Calculated properties

compound; space group; case; lab value; theory; computed E_g^dir [eV]
ordered GaTe0.5Se0.5; P-6m2, No. 187; biaxially strained by -2% in the (0001) plane; GaTe0.5Se0.5 (alloy, monoclinic, C2/m): band gap = 1.8 eV (nanostructure, photoluminescence); HSE06@PBE; 1.237
Y3ScO6; R-3, No. 148; -; -; HSE06 hybrid DFT; 6.200
LuBiAl2O6; R3, No. 146; +2.4% (0001) biaxial strain, out-of-plane dimension fixed; -; HSE06@PBE; 4.292
ordered ZnS0.875Se0.125; P3m1, No. 156; -; -; PBE0@PBE; 3.667
Pb2OS; P-4m2, No. 115; -; -; DFT-LDA; 0.388
ordered Cd0.5Zn0.5Te; P-4m2, No. 115; ε = +1.6% along [001], all other strain components zero; -; HSE06@PBE; 1.369
sinoite (Si2N2O); -; uniaxial [010] strain of +1%; -; HSE06@PBE; 6.377
MgGeN2; P3m1, No. 156; -; MgGeN2 (Pna21): band gap = 4.28 eV (film, optical transmittance); r²SCAN+rVV10; 0.572
LiScTe4; P21/c, No. 14; +2.25% shear deformation between [010] and [001]; -; HSE06 hybrid DFT; 0.819
SnSb2Te4; -; 2D sheet, under an in-plane biaxial strain of -1%; -; HSE06@PBE; 0.942
B5AlN6; R3; +1% uniaxial strain along [0001]; -; HSE06@PBE; 7.020
Fe2Si3; P-4c2, No. 116; -; -; HSE06 hybrid DFT; 0.888